Q: What does HSE06 give for the barium lead fluoride BaPbF$_4$ (space group P4/mmm, No. 123)?
A: The theoretical direct band gap is 6.39 eV.

Task: estimate the HSEsol result for KLiTe (space group P4/nmm).
Answer: theoretical direct band gap 3.30 eV, theoretical band gap with SOC 3.02 eV, calculated density 3.31 g/cm^3 and energy above the convex hull of competing phases -59 meV/atom

Task: estimate the r2SCAN result for Sr2CaWO6 (space group Fm-3m).
Answer: theoretical direct band gap 3.34 eV
In the lab, Sr2CaWO6 (P21/c) shows a band gap of 3.6 eV (powder, diffuse reflectance).

Q: What does HSE06 give for Cu2ZnSiSe4 (space group Pmn21)?
A: The theoretical direct band gap is 1.68 eV.
In experiments on it, the smallest direct gap is 2.35 eV (wurtz-stannite, 300 K).

Task: estimate the HSE06 result for Mg5S3Cl4 (space group C2/m).
Answer: theoretical direct band gap 4.97 eV

Q: What does HSE06 give for the cesium cadmium ruthenium telluride Cs$_2$CdRuTe$_4$ (space group I$\bar{4}$2m, No. 121)?
A: The theoretical direct band gap is 0.84 eV.

Task: estimate the HSE06 result for AsLiSeTe (space group Cm, No. 8).
Answer: theoretical direct band gap 0.50 eV

Task: estimate the r2SCAN+U result for the manganese oxide MnO (space group P$\bar{6}$m2, No. 187).
Answer: theoretical direct band gap 2.11 eV

Q: What does HSE06 give for the rubidium copper selenide RbCuSe (space group P6$_3$/mmc, No. 194)?
A: The theoretical direct band gap is 1.23 eV, the calculated density is 4.74 g/cm^3 and the energy above the convex hull of competing phases is 40 meV/atom.

Task: estimate the HSE06 result for the thallium platinum selenide TlPt$_2$Se$_3$ (space group P$\bar{3}$m1, No. 164).
Answer: theoretical direct band gap 0.99 eV, calculated density 9.74 g/cm^3 and energy above the convex hull of competing phases -49 meV/atom

Q: What does HSE06 give for CsHgBO3 (space group C2/c)?
A: The theoretical direct band gap is 3.59 eV.

Task: estimate the HSE06 result for Ca4Mn2As2Te3 (space group P-3m1).
Answer: theoretical direct band gap 2.23 eV

Q: What does HSE06 give for S$_3$Se$_2$TeW$_3$ (space group Cmc2$_1$, No. 36)?
A: The theoretical direct band gap is 1.68 eV.

Q: What does HSE06 give for BrCa$_2$Cl$_5$Cs$_2$ (space group I4/mmm, No. 139)?
A: The theoretical direct band gap is 6.39 eV.

Task: estimate the r2SCAN result for the radium ruthenium oxide RaRu$_2$O$_6$ (space group Fd$\bar{3}$m, No. 227).
Answer: theoretical direct band gap 0.43 eV

Task: estimate the HSE06 result for SnCaN2 (space group R-3m).
Answer: theoretical direct band gap 2.83 eV
In the lab, it shows a band gap of 2.3 eV (UV-vis diffuse reflectance).

Q: What does HSE06 give for BiIO$_2$Sr (space group Cmcm, No. 63)?
A: The theoretical direct band gap is 4.28 eV.

Task: estimate the HSE06 result for ClIrTe (space group P6$_3$mc, No. 186).
Answer: theoretical direct band gap 2.61 eV

Q: What does HSE06 give for the cesium hydride CsH (space group I4/m, No. 87)?
A: The theoretical direct band gap is 3.42 eV.
As measured, CsH (Fm-3m) has a band gap of 4.4 eV (at zero pressure).

Q: What does r2SCAN+U+rVV10 give for MnBr2 (space group Ibam)?
A: The theoretical direct band gap is 4.03 eV.
In the lab, MnBr2 (P-3m1) shows a band gap of 4.4 eV (film, 1 layer, 1.7 K, scanning tunnelling spectroscopy).

Q: What does HSE06 give for Cs3Al2H5 (space group Cmmm)?
A: The theoretical direct band gap is 0.87 eV, the calculated density is 2.86 g/cm^3 and the energy above the convex hull of competing phases is 43 meV/atom.

Q: What does r2SCANh give for the lithium yttrium sulfide LiYS$_2$ (space group I4$_1$/amd, No. 141)?
A: The theoretical direct band gap is 3.01 eV, the calculated density is 3.23 g/cm^3 and the energy above the convex hull of competing phases is 6 meV/atom.

Q: What does HSE06 give for CuI (space group P3m1)?
A: The theoretical direct band gap is 2.95 eV.
Experimentally, CuI (zincblende, F-43m) has a band gap of 3.1 eV.

Task: estimate the r2SCANh result for the lutetium magnesium titanium oxide Lu$_2$MgTiO$_6$ (space group Pmc2$_1$, No. 26).
Answer: theoretical direct band gap 4.29 eV, calculated density 7.11 g/cm^3 and energy above the convex hull of competing phases 20 meV/atom